| Formula | Symmetry | System | experiment | Theory | Remark | Result |
|---|---|---|---|---|---|---|
| BaAuPb<sub>6</sub> | P4/mmm, No. 123 | - | - | r²SCAN | - | lattice parameter a 5.022 Å; unit-cell parameter c 10.66 Å; density 9.740 g/cm3; average nearest-neighbor distance ⟨d<sub>NN</sub>⟩ 3.185 Å; mean separation ⟨d⟩ between gold and its 8 closest neighbors 3.051 Å |
| ordered MoS<sub>0.5</sub>Te<sub>1.5</sub> | P-6m2, No. 187 | Nb substitutional on Mo (site 1 of 3), 1 in 12 | - | r2SCAN+rVV10 | - | lattice parameter a 3.455 Å; unit-cell parameter c 27.44 Å; mean dopant-site bond length (CN = 6) 2.517 Å; change in cell volume per atom 0.475 % |
| PdAl<sub>2</sub> | Fm-3m, No. 225 | Li substitutional on Al, 1 in 32 | - | r²SCAN | - | lattice parameter a 5.903 Å; mean dopant-site bond length (CN = 4) 2.591 Å; change in cell volume per atom 0.047 % |
| NiB2O4 | C2/c | - | a = 9.246, b = 5.523, c = 4.429 Å (diffraction structure determination, on the paper's own axes) | r²SCAN | not the ground state | lattice parameter a 9.252 Å; length of lattice vector b 5.510 Å; unit-cell parameter c 4.418 Å; conventional unit cell angle β 108.4 ° |
| CrTi<sub>3</sub>TaC<sub>5</sub> | R3m, No. 160 | W substitutional on Cr, 1 in 4 | - | GGA-PBEsol | - | lattice parameter a 3.050 Å; unit-cell parameter c 36.95 Å; mean dopant-site bond length (CN = 6) 2.131 Å; change in cell volume per atom 1.190 % |
| ordered Mg<sub>0.2</sub>Cd<sub>0.8</sub>Se<sub>0.2</sub>Te<sub>0.8</sub> | Cm, No. 8 | Sb substitutional on Te (site 4 of 4), 8.33% Sb | - | r²SCAN | - | lattice parameter a 15.22 Å; length of lattice vector b 4.535 Å; unit-cell parameter c 11.16 Å; mean dopant-site bond length (CN = 4) 2.769 Å; change in cell volume per atom -0.178 % |
| Mo<sub>2</sub>Ga<sub>2</sub>C | P6<sub>3</sub>/mmc, No. 194 | Al substitutional on Mo, 1 in 16 | - | r²SCAN | - | lattice parameter a 3.037 Å; unit-cell parameter c 18.01 Å; mean dopant-site bond length (CN = 3) 2.124 Å; change in cell volume per atom -0.220 % |
| TlC<sub>4</sub>O<sub>2</sub>F<sub>2</sub> | P-1, No. 2 | P substitutional on O (site 2 of 2), 12.5% P | - | GGA-PBEsol | - | lattice parameter a 3.880 Å; length of lattice vector b 7.000 Å; unit-cell parameter c 10.15 Å; average distance from the dopant atom to the nearest neighboring atom 1.775 Å; change in cell volume per atom 5.546 % |
| CrP4 | - | (001) film, about 11 Å thick | - | GGA-PBEsol | - | lattice parameter a 5.146 Å; length of lattice vector b 5.914 Å; average nearest-neighbor distance ⟨d<sub>NN</sub>⟩ 2.209 Å; thickness between the outermost atoms 8.985 Å |
| Y<sub>2</sub>Pt<sub>6</sub>P | C2/m, No. 12 | - | - | r²SCAN | - | lattice parameter a 9.665 Å; length of lattice vector b 5.590 Å; unit-cell parameter c 6.006 Å |
| ordered In<sub>0.5</sub>Ga<sub>0.5</sub>P<sub>0.75</sub>As<sub>0.25</sub> | Cm, No. 8 | Cd substitutional on In (next to 4 P), 1 in 8 | - | r²SCAN | - | lattice parameter a 15.11 Å; length of lattice vector b 4.026 Å; unit-cell parameter c 6.977 Å; mean dopant-site bond length (CN = 4) 2.534 Å; change in cell volume per atom -0.309 % |
| Nb<sub>4</sub>IrPd<sub>3</sub>Si<sub>4</sub> | Pm, No. 6 | - | - | r²SCAN | - | lattice parameter a 6.448 Å; length of lattice vector b 3.773 Å; unit-cell parameter c 7.392 Å |
| Cr<sub>6</sub>MnFe | P4/mmm, No. 123 | Pt substitutional on Fe, 1 in 4 | - | r²SCAN | doubtful: the cells may be in different spin or electronic states, so their differences needn't come from the stated change | lattice parameter a 4.206 Å; unit-cell parameter c 5.946 Å; change in cell volume per atom 2.601 % |
| hafnium lead carbide | P6<sub>3</sub>/mmc, No. 194 | - | a = 3.358 Å (powder) | r²SCAN | - | lattice parameter a 3.372 Å; unit-cell parameter c 14.55 Å |
| Mg<sub>2</sub>AuAg | Fm-3m, No. 225 | Pd substitutional on Au, 1 in 16 | - | r²SCAN | - | lattice parameter a 6.552 Å; mean dopant-site bond length (CN = 8) 2.811 Å; change in cell volume per atom -0.218 % |
| CuAlGe | F-43m, No. 216 | - | - | r²SCAN | - | lattice parameter a 5.747 Å |
| tetradymite-type Bi<sub>2</sub>Se<sub>2</sub>Te | - | S substitutional on Se, 1 in 14 | - | r2SCAN+D3(BJ) | - | lattice parameter a 4.229 Å; unit-cell parameter c 29.93 Å; mean dopant-site bond length (CN = 3) 2.750 Å; change in cell volume per atom -0.414 % |
| ScHf<sub>2</sub>NbCo<sub>8</sub> | R3m, No. 160 | Ir substitutional on Co (site 2 of 4), 1 in 24 | - | r²SCAN | - | lattice parameter a 4.786 Å; unit-cell parameter c 23.64 Å; mean dopant-site bond length (CN = 6) 2.487 Å; change in cell volume per atom 1.183 % |
| A15 Ta<sub>3</sub>Au | - | Nb substitutional on Ta, 1 in 24 | - | r²SCAN | - | lattice parameter a 5.211 Å; mean dopant-site bond length (CN = 14) 3.030 Å; change in cell volume per atom 0.004 % |
| Sn2Ge7C3 | Cm | B substituting for C (site 2 of 3), 1 in 9 | - | r²SCAN | - | lattice parameter a 16.48 Å; length of lattice vector b 3.706 Å; unit-cell parameter c 7.482 Å; mean dopant-site bond length (CN = 4) 2.136 Å; change in cell volume per atom 0.534 % |
| V<sub>5</sub>Se<sub>2</sub>S<sub>2</sub> | C2/m, No. 12 | - | - | r²SCAN | - | lattice parameter a 12.71 Å; length of lattice vector b 3.245 Å; unit-cell parameter c 8.879 Å |
| ordered Ta<sub>0.5</sub>Nb<sub>0.5</sub>C | P31m, No. 157 | - | - | r²SCAN | - | lattice parameter a 5.306 Å; unit-cell parameter c 6.000 Å |
| RuRh<sub>2</sub>Ga<sub>3</sub> | P4/mmm, No. 123 | - | - | r²SCAN | - | lattice parameter a 3.006 Å; unit-cell parameter c 8.957 Å; density 10.59 g/cm3; average nearest-neighbor distance ⟨d<sub>NN</sub>⟩ 2.580 Å; minimum nearest-neighbour distance 2.570 Å |
| ordered Hf<sub>0.5</sub>Ti<sub>0.5</sub>As<sub>0.5</sub>P<sub>0.5</sub> | P-3m1, No. 164 | Pb substitutional on As, 1 in 8 | - | r²SCAN | - | lattice parameter a 3.657 Å; unit-cell parameter c 12.29 Å; mean dopant-site bond length (CN = 6) 2.837 Å; change in cell volume per atom 1.642 % |